How well do first-principles methods describe Na2Ge2Se5 (Cmcm)?

Volume: calculated: r2SCAN+rVV10 27.24 Å³/atom; DFT (PBEsol) 27.17 Å³/atom; MACE-MPA-0 (machine-learned potential) 28.9 Å³/atom | measured: 27.66 Å³/atom (diffraction)